First-principles data

| crystal | space group | case | method | result | lab value |
|---|---|---|---|---|---|
| cubic Be2 Cu1 | Fd-3m, no. 227 | nickel-on-copper substitution, 1 in every 8 substituted | PBE | density of states within about 0.4 eV of the Fermi level 0.184 states/eV per atom | - |
| cubic Al2 Ir1 Mg1 | Fm-3m, no. 225 | silver-on-magnesium substitution, 1 in every 8 substituted | RPBE | density of states within about 0.4 eV of the Fermi level 0.269 states/eV per atom | - |
| orthorhombic N2 Sc1 Ti1 | Pmmn, no. 59 | indium-on-titanium substitution, 1 in every 8 substituted | PBEsol | density of states within about 0.4 eV of the Fermi level 0.275 states/eV per atom | - |
| tetragonal Hf1 Ni2 Si2 | I4/mmm, no. 139 | bismuth-on-silicon substitution, 1 in every 10 substituted | r²SCAN+rVV10 | density of states within about 0.4 eV of the Fermi level 0.461 states/eV per atom | - |
| orthorhombic Mo1 Si8 W3 | Cmmm, no. 65 | - | r2SCAN | density of states within about 0.4 eV of the Fermi level 0.095 states/eV per atom | - |
| trigonal Cu1 P3 Si2 | P3m1, no. 156 | - | PBE | density of states within about 0.4 eV of the Fermi level 0.368 states/eV per atom | - |
| Mo | - | - | r2SCAN | density of states within about 0.4 eV of the Fermi level 0.587 states/eV per atom; Drude plasma energy (mean over directions) 8.586 eV; resistivity times mean free path, ρλ (mean over directions) 6.300 10⁻¹⁶ Ω m² | plasma energy = 5.78 eV (from infrared Drude fit, optical); Mo (Im-3m): product of resistivity and mean free path = 7.7 10⁻¹⁶ Ω m² (film, 295 K, by Fuchs' model, Fuchs-Sondheimer fit of resistivity against thickness) |
| SnCoO2 | R-3m | - | PBE | density of states within about 0.4 eV of the Fermi level 0.296 states/eV per atom | - |